Simulation summary

DFT-PBEsol run on YFeIrSi2 (I-4m2) (remark: without LO-TO splitting) finished: top optical phonon = 443 cm⁻¹
PET-OMAD-S (machine-learned potential) run on ScPt2Cu (P4/mmm) (remark: without LO-TO splitting) finished: top optical phonon = 246 cm⁻¹
DFT-PBEsol run on Na2NiH4 (#139) (remark: without LO-TO splitting) finished: top optical phonon = 1483 cm⁻¹
PET-OMat-S (machine-learned potential) run on Al7P4Sb3 (#146) (remark: without LO-TO splitting) finished: top optical phonon = 407 cm⁻¹
SevenNet-l3i5 (machine-learned potential) run on RhPdBi (#129) (remark: without LO-TO splitting) finished: top optical phonon = 163 cm⁻¹
rVV10 run on C2H2N6O4 (#14), at 1.5 GPa (remark: without LO-TO splitting) finished: top optical phonon = 3112 cm⁻¹
PET-OMat-S (machine-learned potential) run on LuMoO4 (#15) (remark: without LO-TO splitting) finished: top optical phonon = 731 cm⁻¹
SevenNet-0 (machine-learned potential) run on NbMo3CN3 (#156) (remark: without LO-TO splitting) finished: top optical phonon = 683 cm⁻¹
Stillinger-Weber (force field) run on Cd5ZnS4Te2 (#156) (remark: without LO-TO splitting) finished: top optical phonon = 437 cm⁻¹
MACE-MPA-0 (machine-learned potential) run on Co6Rh (C2/m) (remark: without LO-TO splitting) finished: top optical phonon = 232 cm⁻¹
PET-OMat-S+D3(BJ) (machine-learned potential) run on Na2H11PO8 (#31) (remark: without LO-TO splitting) finished: top optical phonon = 3508 cm⁻¹
PET-MAD-S 1.6 (machine-learned potential) run on Pb5Se4Te (#160) (remark: without LO-TO splitting) finished: top optical phonon = 176 cm⁻¹
DFT-r2SCAN run on TiFe2Al (#123) (remark: without LO-TO splitting) finished: top optical phonon = 330 cm⁻¹
DFT-PBEsol run on ferroelectric LiNbO3 (R3c) (remark: without LO-TO splitting) finished: top optical phonon = 877 cm⁻¹ [expt.: LiNbO3 (R-3): highest zone-centre phonon 738 cm⁻¹ (powder, Raman scattering)]
MACE-MPA-0+D3(BJ) (machine-learned potential) run on C6H9BrN2Se2 (#15) (remark: without LO-TO splitting) finished: top optical phonon = 3086 cm⁻¹
SevenNet-l3i5 (machine-learned potential) run on Zr5Au4Co (#123) (remark: without LO-TO splitting) finished: top optical phonon = 158 cm⁻¹
PET-MAD-S 1.6 (machine-learned potential) run on NbAuMg (P63/mmc) (remark: without LO-TO splitting) finished: top optical phonon = 282 cm⁻¹
DFT-r2SCAN run on YPb3 (Pm-3m) (remark: without LO-TO splitting) finished: top optical phonon = 119 cm⁻¹
PET-OMat-S (machine-learned potential) run on LuHfN2 (#166) (remark: without LO-TO splitting) finished: top optical phonon = 557 cm⁻¹
MACE-MPA-0 (machine-learned potential) run on Cu2GaVS4 (I-4) (remark: without LO-TO splitting) finished: top optical phonon = 319 cm⁻¹
DFT-PBEsol run on ZrIr2Pd (#123) (remark: without LO-TO splitting) finished: top optical phonon = 217 cm⁻¹
PET-OMat-S (machine-learned potential) run on PbCdSnS3 (#44) (remark: without LO-TO splitting) finished: top optical phonon = 215 cm⁻¹
PET-OMat-S (machine-learned potential) run on Sc2Hf2Pd9Pt3 (Fmm2) (remark: without LO-TO splitting) finished: top optical phonon = 219 cm⁻¹
r2SCAN+D3(BJ) run on C12H14N4O6Zn (#2), at 2 GPa (remark: without LO-TO splitting) finished: top optical phonon = 3421 cm⁻¹